First-principles data

1. Al2NP (space group R3m), (11-20) surface, 6.9 Å film: DFT-PBEsol γ_surf 0.58 J/m^2
2. Cd2MgZnS3Te (space group Pm), neutral Cd vacancy (next to 3 S and 1 Te), 32-atom cell: DFT (r2SCAN) (remark: doubtful: the moment doesn't fit the electron count, so bands are partly filled on this k-mesh) total spin moment ms of the cell 1.616 Bohr magnetons, largest local magnetic moment (spin contribution) 0.363 Bohr magnetons
3. sodium bismuth sulfide NaBiS2 (space group R-3m), (11-20) surface, 12.2 Å film: PBE+D3(BJ) conduction band minimum below the vacuum level 2.87 eV
4. CoGeNiSi3 (space group R3m): DFT-PBEsol atomic volume 13.3 A^3/atom
5. Ta-W compound TaW (space group Pm-3m), (110) surface, 11.5 Å film: WC (remark: doubtful: it includes the strain energy of another functional's geometry) γ_surf 3.11 J/m^2
6. TaS2 (space group R-3m), N substituting for S (site 2 of 2), 1 in 16: PBE+D3(BJ) substitution energy E_sub 0.68 eV
7. C2SiTi (space group P3m1), Nb dopant on a Ti site (NbTi) (site 3 of 3), 1 in 9: DFT (r2SCAN) total spin moment ms of the cell 1 Bohr magnetons, largest local magnetic moment (spin contribution) 0.137 Bohr magnetons
8. Cu (111) surface (space group Fm-3m), 4.1 Å film: RPBE density of states within about 0.2 eV of the Fermi energy 0.335 states/eV per atom
9. TaWSSe3 (space group P3m1), Bi substituting for Se (site 2 of 3), 1 in 12: PBE+D3(BJ) density of states within about 0.4 eV of the Fermi energy 0.284 states/eV per atom
10. lead fluoride PbF2 (space group R-3m), O dopant on a F site (OF), under -3% of biaxial strain in the (111) plane, 1 in 16: DFT (LDA) (remark: doubtful: it includes the strain energy of another functional's geometry) substitution energy E_sub 3.45 eV
11. aluminum tantalum oxide AlTaO4 (space group I-4m2), (100) surface, 3.8 Å film: HSE06@PBE conduction band minimum below the vacuum level 2.77 eV
12. nickel thallium sulfide Ni2TlS2, (101) slab, about 7 Å thick, with Te for the outermost S: DFT (LDA) workfunction 4.58 eV
13. niobium tungsten carbide NbW3C4 (space group Imm2), (100) surface, 5.9 Å film: DFT-PBE workfunction 4.34 eV
14. potassium tungsten oxide K2WO4 (space group C2/m): DFT (r2SCAN) average distance from W to its 4 nearest neighbors 1.792 angstrom
15. Al5P3As2 (space group Cm): DFT-PBEsol calculated largest energy gap near the Fermi level 1.224 eV, calculated gap between the highest occupied and lowest unoccupied levels 1.224 eV
16. ordered Sn0.25Si0.75 (space group P-4m2), neutral Si vacancy defect (VSi) (next to 2 Si and 2 Sn), 32-atom cell: DFT-PBEsol (remark: doubtful) total spin moment ms of the cell 0.496 Bohr magnetons, largest local magnetic moment (spin contribution) 0.040 Bohr magnetons
17. ordered AlP0.25As0.5Sb0.25 (010) surface (space group Cm), 4.1 Å film: DFT-PBEsol average distance from each atom to its closest neighbor 2.391 angstrom, film thickness t from the outermost nuclear positions 3.108 angstrom, shortest interatomic distance d_min 2.301 angstrom
18. Mg3Zn5O8 (space group Cm), neutral Mg-on-Zn antisite (site 2 of 4), 32-atom cell: DFT (r2SCAN) calculated largest energy gap near the Fermi level 2.269 eV, calculated gap between the highest occupied and lowest unoccupied levels 2.269 eV
19. Ge (110) surface (space group Ia-3), 9.8 Å film, hydrogen-capped: DFT-PBEsol E_surf with the bulk solid and H2 molecules as reference states 0.426 J/m^2
20. MgO (space group Fm-3m): vdW-DF formation energy -2.95 eV per atom [experimental value: formation enthalpy -601.7 kJ/mol (298 K, Kubaschewski thermochemical tables)]
21. CaGe2 (space group P63mc), (11-20) surface, 4.0 Å film: DFT-PBE density of states within about 0.2 eV of the Fermi energy 0.323 states/eV per atom
22. BaHf4O12PbSr2 (space group P4/mmm): SCAN (remark: doubtful) electron band mass 0.84 m_0
23. gallium aluminum antimonide Ga2AlSb3 (space group P3m1), (11-20) surface, 6.6 Å film: DFT (r2SCAN) E_vac − E_VBM 4.92 eV
24. tin nitride Sn3N4 (space group I-43d): MACE-MPA-0 (machine-learned potential) compression modulus 111 GPa [experimental value: Sn3N4 (γ, spinel, Fd-3m): bulk modulus 149 GPa (equation of state)]